Calculated properties

compound  symmetry  case  functional  remark  result  measured
CdS  P63/mmc  -  a calculation of effective masses (r2SCAN on HSE06+D3's structure, without spin-orbit coupling)  -  hole mass in the lightest direction 0.25 mₑ; hole mass in the heaviest direction 2.04 mₑ; holes' distance to the next band at their edge 0.00 eV; electrons' least distance to the next band, among the states near their edge 0.21 eV; holes' least distance to the next band, among the states near their edge 0.00 eV  CdS (phase not stated): hole mass 0.8 m_e (weighted average)
RuYAsO  P4/nmm, tetragonal  -  PBEsol  -  magnetic moment 0.0 μB/atom  -
ThLuO3Br  P4/nmm, tetragonal  -  r2SCAN+rVV10  -  lowest optical vibration at Γ 43 cm⁻¹; highest vibration at Γ, with the longitudinal shift 603 cm⁻¹; least principal static permittivity 9.02  -
beta-GaO(OH)  Pmn21  -  r2SCAN+D4  -  depth of the polar well 13.9 meV per atom; barrier to reversing the polarisation 13.9 meV per atom  -
TlSrGe  P3m1, trigonal  -  r2SCAN  -  density 6.92 g/cm³; energy above competing phases 82 meV/atom; cohesive energy 3.01 eV/atom; states at Fermi level 0.37 per eV per atom  -
Hg2Pd3S2  R-3m, rhombohedral  -  r2SCAN  -  density 9.61 g/cm³; energy above competing phases 1 meV/atom; cohesive energy 3.08 eV/atom; states at Fermi level 0.35 per eV per atom  -
CaZrF6  P42/m  -  an optimally tuned hybrid with spin-orbit coupling  -  computed band gap 11.7 eV  -
TiO2  Fd-3m  -  r2SCAN  -  density 3.63 g/cm³; energy above competing phases 198 meV/atom; cohesive energy 6.58 eV/atom  TiO2 (phase not stated): cohesive energy 435 kcal/mol; TiO2 (rutile, P42/mnm): density 4.25 g/cm³ (synthetic)
CaP2O6  Pbca  no spin  r2SCAN  -  formation energy -2.7 eV/atom  CaP2O6 (amorphous): formation enthalpy -587 kcal/mol, or -2.828 eV/atom (298 K, glassy)
ZnTl2Br4  P21, monoclinic  -  r2SCAN  -  formation energy -1.0 eV/atom  -
cadmium hydroxyfluoride  Pmn21, orthorhombic  -  r2SCAN  -  electronic permittivity 2.89; lowest optical vibration at Γ 64 cm⁻¹; highest vibration at Γ, with the longitudinal shift 3563 cm⁻¹; mean frequency of the polar vibrations 178 cm⁻¹  -
ZnGe2As2S2  P-3m1, trigonal  -  a calculation of masses (PBEsol's bands fitted to HSE06's, without spin-orbit coupling)  -  assured density-of-states mass of the electrons in HSE06 1.22 mₑ; limited density-of-states mass of the electrons in HSE06 1.22 mₑ  -
strontium chromite  P4/mmm, tetragonal  -  r2SCAN+rVV10  -  computed band gap 0.0 eV  -
Be4MgS5  P21, monoclinic  -  r2SCAN  -  volume 16 Å³/atom  -
1T-ZrS2  P-3m1  -  r2SCAN+D4  -  holes' least distance to the next band, among the states near their edge 0.07 eV; hole mass in the lightest direction 0.38 mₑ; hole mass in the heaviest direction 2.47 mₑ; holes' distance to the next band at their edge 0.46 eV; mean electron mass within the layers 0.56 mₑ  -
RhNiH2  R-3m, rhombohedral  -  r2SCAN  -  lowest optical vibration 115 cm⁻¹; highest vibration at Γ, without the longitudinal shift 841 cm⁻¹; frequency of H with the other atoms held 510 cm⁻¹  -
Pd2MgLi3Ge2  P-4m2, tetragonal  pH: 7  a Pourbaix diagram (r2SCAN, with tabulated energies of ions and oxides)  -  driving force to decompose in water at pH 7 and 1.23 V 3.47 eV per atom; share of its atoms other than O and H that dissolve or leave as gas at pH 7 and 1.23 V 75 %; volume of the solids with oxygen that it turns into at pH 7 and 1.23 V, over its own 0.4  -
Ti2CaN3  Immm, orthorhombic  -  r2SCAN  -  magnetic moment 0.0 μB/atom  -
Au2CdSe4  P-4, tetragonal  -  r2SCAN  -  electronic permittivity 11.05  -
sodium tetrachloroberyllate  Pna21, orthorhombic  -  r2SCAN  -  density 1.98 g/cm³; energy above competing phases 45 meV/atom  -
Rh3Ru2ReLi2  P3m1, trigonal  -  r2SCAN  the magnetic order is undecided  magnetic moment 0.1 μB/atom  -
Mo3Zr3As2P  P-62m, hexagonal  -  PBE  -  volume 17 Å³/atom  -
RbCl3  Pa-3, cubic  -  G₀W₀@r2SCAN (with r2SCAN's spin-orbit coupling added)  -  computed least direct gap by G0W0 with spin-orbit coupling 5.88 eV; computed excess of the least direct gap over the band gap by G0W0 with spin-orbit coupling 0.05 eV  -
YKCs2Cl6  Fm-3m, cubic  -  r2SCAN+rVV10  -  magnetic moment 0.0 μB/atom  -
Be2CoLa  R3m, rhombohedral  -  r2SCAN+rVV10  -  computed band gap 0.0 eV  -
Ta2Mg3Cu4O10  C2/m, monoclinic  -  r2SCAN  -  magnetic moment 0.0 μB/atom  -
Sn3HgAu2  P63/mcm, hexagonal  -  r2SCAN+rVV10  -  volume 24 Å³/atom  -
Na4LiAlS4  I222  -  a calculation of effective masses (r2SCAN on HSE06's structure, without spin-orbit coupling)  -  hole mass in the lightest direction 1.53 mₑ; hole mass in the heaviest direction 8.12 mₑ; holes' distance to the next band at their edge 0.42 eV; least vertical distance from the electrons' band to the next, near its edge, in r2SCAN 0.90 eV; holes' least distance to the next band, among the states near their edge 0.01 eV; distance from the electrons' edge to the other spin's 0.00 eV  -
LuTeCl  Pmmn, orthorhombic  -  an independent-particle absorption spectrum (r2SCAN+D4, shifted to HSE06's gap)  by direct transitions alone, 1.04 eV above the indirect gap  photon energy at which absorption reaches 1 per μm 2.88 eV  -
ScCsGeCl6  F-43m, cubic  -  HSE06  -  computed least direct gap 4.16 eV  -
NaK2PO4  I-4, tetragonal  gap: HSE06, wavelength: 589, thickness: 500  r2SCAN+rVV10  -  computed Kane energy of the transition across the least direct gap 0.02 eV  -
AlMgLi2  F-43m, cubic  -  PBEsol  -  phonon-limited resistivity at 300 K along the best direction 7.93 μΩ cm; ratio of the highest to the lowest resistivity by direction 1.00; resistivity at 300 K of a square wire 8 nm wide 21.4 μΩ cm; product of density and phonon-limited resistivity at 300 K 11.8 μΩ cm g/cm³  -